hexagonal GdAgGe in P-62m by vdW-DF-cx → lattice parameter a 7.115 angstrom, unit-cell edge length c 4.209 angstrom; vs measured: a = 7.154, c = 4.237 Å (single crystal, single-crystal X-ray diffraction)
Cs2AgBiBr6 in Fm-3m by r2SCAN+rVV10 → elastic modulus C33 49.1 GPa, elastic modulus C44 8.5 GPa, elastic modulus C66 8.5 GPa; vs measured: C44 = 10.1 GPa (single crystal, 293 K, Brillouin light scattering)
NdAlO3 in R-3c by B3LYP → lattice parameter a 5.377 angstrom, unit-cell edge length c 13.004 angstrom; vs measured: a = 5.322, c = 12.916 Å
AgVO2(IO3)2 in Pccn by r2SCANh → lattice parameter a 10.660 angstrom, unit-cell parameter b 17.857 angstrom, unit-cell edge length c 14.127 angstrom
cubic HfRh in Pm-3m by rev-vdW-DF2 → vL 4.02 km/s, transverse elastic wave velocity 1.32 km/s, θ_Debye 162 K; vs measured: HfRh (phase not stated): Debye temperature = 270 K (calorimetric, annealed 3 h at 1600 °C, low-temperature specific heat)
seligmannite PbCuAsS3 by r2SCANh (remark: of the electrons alone, at long wavelengths) → refractive index n 2.77, linear birefringence 0.104
clathrate-I Ba4Au3Ge20 by RPBE → volume per atom 25.2 Å³ per atom; vs measured: volume = 23.32 Å³/atom (diffraction)
Ba2YCu4O8 (Y124) by r2SCAN0 → theoretical E_gap 2.19 eV